Simulation summary

* strontianite (strontium carbonate) (Pnma, No. 62): RPBE, Reuss's bound, as under hydrostatic pressure bulk modulus 47 GPa; vs observed: bulk modulus 64 GPa (Brillouin scattering)
* tetragonal CsPb$_2$Br$_5$: r2SCAN, Reuss's bound, as under hydrostatic pressure bulk modulus 13 GPa; vs observed: bulk modulus 11.5 GPa (tetragonal layered, high-pressure diffraction)
* reedmergnerite (NaSi$_3$BO$_8$): HSE06+D3 bulk modulus 80 GPa; vs observed: bulk modulus 69 GPa (reedmergnerite, single crystal, high-pressure X-ray diffraction)
* tetragonal zircon bismuth vanadium tetraoxide (I4$_1$/amd, No. 141): HSE06+D3 bulk modulus 133 GPa; vs observed: BiVO4 (C2/c): bulk modulus 150 GPa
* cubic uranous oxide: r2SCAN+U bulk modulus 204 GPa; vs observed: bulk modulus 208.9 GPa (fluorite, 296 K, adiabatic, from single-crystal constants, ultrasonic pulse)
* cobaltous carbonate (R$\bar{3}$c, No. 167): revPBE, Reuss's bound, as under hydrostatic pressure bulk modulus 98 GPa; vs observed: bulk modulus 125 GPa
* B20 CoSi (P213): r2SCAN0 bulk modulus 216 GPa; vs observed: bulk modulus 207 GPa
* cubic strontium metagermanate: GGA-PBEsol bulk modulus 180 GPa; vs observed: bulk modulus 194 GPa (powder X-ray diffraction in a diamond anvil cell)
* ilmenite FeTiO3 (R-3): r2SCAN+U, under hydrostatic pressure bulk modulus 182 GPa; vs observed: bulk modulus 170 GPa (ilmenite, 298 K)
* diamond (carbon): r2SCAN meta-GGA bulk modulus 451 GPa; vs observed: bulk modulus 442 GPa (diamond, isothermal)
* yttrium hexaboride (Pm$\bar{3}$m, No. 221): GGA-PBE bulk modulus 173 GPa; vs observed: bulk modulus 165.9 GPa (cubic CaB6-type, 300 K, synchrotron X-ray diffraction in diamond anvil cell)
* calcite-type magnesium carbonate: revPBE bulk modulus 93 GPa; vs observed: bulk modulus 111 GPa (calcite-type rhombohedral, single crystal, single-crystal XRD under pressure)
* CsCl-type CsBr (Pm-3m): r2SCAN+D3 bulk modulus 17 GPa; vs observed: bulk modulus 16.7 GPa
* AuIn2 (Fm-3m): vdW-DF-cx bulk modulus 65 GPa
* brucite (MDH): r2SCAN0, Reuss's bound, as under hydrostatic pressure bulk modulus 47 GPa; vs observed: bulk modulus 39.6 GPa (brucite)
* huebnerite manganese tungsten oxide: revTPSS bulk modulus 131 GPa; vs observed: bulk modulus 131 GPa (single crystal, high-pressure single-crystal diffraction of Macavei and Schulz)
* Nb$_2$AlC MAX phase: BEEF-vdW bulk modulus 176 GPa; vs observed: bulk modulus 208 GPa (anvil cell compression)
* β-dimagnesium silicide: GGA-PBEsol bulk modulus 56 GPa; vs observed: bulk modulus 57 GPa
* zinc tungsten oxide (P2/c, No. 13): HSEsol bulk modulus 168 GPa; vs observed: bulk modulus 145 GPa (wolframite)
* PbAlO(BO3) (Pnma): LAK, Reuss's bound, as under hydrostatic pressure bulk modulus 79 GPa
* α-Li2IrO3 (C2/m): PBE, Reuss's bound, as under hydrostatic pressure bulk modulus 114 GPa; vs observed: bulk modulus 106 GPa (single crystal, synchrotron single-crystal XRD to 3.8 GPa)
* MAX-phase Ti$_2$GeC: rVV10 bulk modulus 150 GPa; vs observed: bulk modulus 211 GPa (MAX phase)
* apatite pentacalcium fluoride triphosphate: r2SCAN meta-GGA bulk modulus 95 GPa; vs observed: bulk modulus 94 GPa (apatite, powder, natural mineral, isotropic compact, extrapolated from high pressure to full density, ultrasonic wave propagation)
* vanadium aluminium carbide MAX phase: r2SCAN meta-GGA bulk modulus 186 GPa; vs observed: bulk modulus 152 GPa (polycrystal, ultrasonic speeds of sound)
* AlB2-type zirconium boride (P6/mmm, No. 191): GGA-PBE bulk modulus 239 GPa; vs observed: bulk modulus 215 GPa (AlB2 type)
* corundum-type Ti2O3 (R-3c): vdW-DF3-opt2 bulk modulus 226 GPa; vs observed: bulk modulus 206.1 GPa (α-Al2O3 type, 300 K, isothermal, Hill average of single-crystal constants, ultrasonic pulse)
* beryllium aluminium silicate (P6/mcc, No. 192): optB86b-vdW bulk modulus 174 GPa; vs observed: bulk modulus 181 GPa (beryl, 298 K, adiabatic, Voigt-Reuss-Hill average)
* Nb$_4$AlC$_3$ MAX phase: vdW-DF2 bulk modulus 190 GPa
* rock-salt silver monochloride (Fm$\bar{3}$m, No. 225): PBE+D3 bulk modulus 50 GPa; vs observed: bulk modulus 44 GPa
* ErPdBi (F-43m): r2SCAN+rVV10 bulk modulus 94 GPa
* infinite-layer LaNiO$_2$: PBE+U bulk modulus 134 GPa
* chalcopyrite copper aluminium disulphide: r2SCAN meta-GGA bulk modulus 88 GPa; vs observed: bulk modulus 94 GPa (chalcopyrite)